Calculated properties

## Fe2Si in P-3m1, trigonal, +0.8% axial strain in the [0001] direction
DFT-LDA results
net moment: 0.6 μB per atom

## TiW3S4Se4 in P3m1
rVV10 results
density of states within about 0.4 eV of the Fermi level: 0.160 states/eV per atom
shear modulus (Hill average): 29.54 GPa
Young's modulus (Hill average): 74.53 GPa
elastic constant C11: 177.2 GPa
elastic constant C12: 47.87 GPa
elastic constant C13: 13.02 GPa

## C3H3BrN2S3 in P2_1/m, monoclinic
rVV10 results
hole mass (harmonic mean over directions): 2.416 m_e

## ScCu2Co in P4/mmm, tetragonal, in the ScIr2Co lattice
DFT-LDA results
density of states within about 0.2 eV of the Fermi level: 0.328 states/eV per atom
mean Fermi velocity: 3.817 10⁵ m/s
largest spin moment on one atom: 0.000 μB

## TeAsBr in P3m1, trigonal
rev-vdW-DF2 results
remark: without LO-TO splitting
top optical phonon: 227 cm⁻¹

## In7GaN5Sb3 in R3m, rhombohedral
r2SCAN+rVV10+SOC results
remark: doubtful: it includes the strain energy of another functional's geometry
energy of formation: 0.1 eV per atom

## Cs2CdSbH in P2_1/m, monoclinic
PET-OMat-S (machine-learned potential) results
remark: without LO-TO splitting
top optical phonon: 1120 cm⁻¹

## HfNiGeSi in P4/nmm, tetragonal
HSE results
theoretical band gap: 0.0 eV

## UBiTe in P4/nmm, tetragonal, +3% biaxial (001) strain at constant perpendicular cell length
HISS results
net moment: 1.0 μB per atom
lab value: unstrained UBiTe (P4/nmm): saturation moment per atom 0.7333 μB (single crystal, along c, 2 K, VSM magnetisation against field)

## MgCu4Sn-type MgYNi4, -1% axial strain in the [110] direction
r²SCAN results
volume: 14 Å³ per atom

## LaCdPTe in R-3m, rhombohedral
vdW-DF results
theoretical smallest direct gap: 0.396 eV

## CuMoO4 in Cmcm, +2.4% uniaxial strain along [100]
r²SCAN results
largest spin moment on one atom: 0.689 μB
energy relative to the unstrained cell: 3.922 meV/atom
uniaxial stress, positive in tension: 4.203 GPa

## Cr2AlN in P63/mmc
PET-OMat-S (machine-learned potential) results
shear modulus (Hill average): 66.47 GPa
Young's modulus (Hill average): 167.8 GPa
elastic constant C11: 191.8 GPa
elastic constant C12: 20.62 GPa
elastic constant C13: 150.4 GPa
elastic constant C33: 299.3 GPa

## BaCa3Pd6Cu2 in R3m, rhombohedral
MACE-MPA-0 (machine-learned potential) results
energy of formation: -0.6 eV per atom

## Cr3Fe5 in Cmmm, orthorhombic, -1% biaxial strain parallel to (001)
MEAM (force field) results
volume: 12 Å³ per atom

## BaFeRhO6 in P312, trigonal
DFT-LDA results
energy of formation: -1.8 eV per atom

## Mo3Si2 in P4/mbm, tetragonal
HSE results
bulk modulus: 254 GPa

## SrPdCu4 in P-6m2, hexagonal
vdW-DF-cx results
theoretical band gap: 0.0 eV

## Ca2NCl in R-3m, +1.5% shear strain between [1-100] and [11-20]
GGA-PBEsol results
remark: without LO-TO splitting
top optical phonon: 432 cm⁻¹

## Ba2Pt3CuSn4 in P-4m2, tetragonal, under 1.5 GPa
r²SCAN results
change in volume: -1.697 %

## FeCo2Ga in P4/mmm, tetragonal
GGA-PBEsol results
volume: 11 Å³ per atom
lab value: FeCo2Ga (Fm-3m): volume 11.80 Å³/atom (diffraction)

## Ba2Cu4Zn3Ga in P-4m2, tetragonal
GGA-PBEsol results
volume: 20 Å³ per atom

## CuCPS in R3m, rhombohedral
RPA@r2SCAN results
energy of formation: 0.5 eV per atom

## Ag2IrCl6 in R-3, rhombohedral
HSE06+D3(BJ) results
density of states within about 0.2 eV of the Fermi level: 0.581 states/eV per atom

## Nb4CrMoB4 in P4/m
MACE-MPA-0 (machine-learned potential) results
elastic constant C44: 190.7 GPa
Poisson's ratio (Hill average): 0.262
longitudinal speed of sound in a polycrystal: 8.174 km/s
transverse speed of sound in a polycrystal: 4.645 km/s
elastic Debye temperature: 673.1 K

## ScHfAu4Si2 in Amm2, orthorhombic
SevenNet-0 (machine-learned potential) results
remark: doubtful: it relaxed to a cell whose proportions differ from the given one's by over 8%
bulk modulus: 128 GPa

## SrAu3 in R-3m, rhombohedral
PBEsol+D3(BJ) results
density of states within about 0.2 eV of the Fermi level: 0.318 states/eV per atom
mean Fermi velocity: 7.750 10⁵ m/s

## Ru2AgCu5 in P3m1
PET-OMat-S (machine-learned potential) results
volume: 13 Å³ per atom

## Ni4Re in I4/m, tetragonal
r²SCAN results
density of states within about 0.2 eV of the Fermi level: 0.643 states/eV per atom

## Ti2SiGe in Pmc21
AM05 results
remark: doubtful: it includes the strain energy of another functional's geometry
energy of formation: -0.8 eV per atom

## CrPd6Au2 in C2/m, monoclinic
GGA-PBEsol results
remark: not the ground state
density of states within about 0.2 eV of the Fermi level: 1.240 states/eV per atom
spin polarisation near the Fermi level: 42.80 %
largest spin moment on one atom: 2.993 μB

## Ti4Mo3 in Cm, monoclinic, under 10 GPa
GGA-PBEsol results
theoretical band gap: 0.0 eV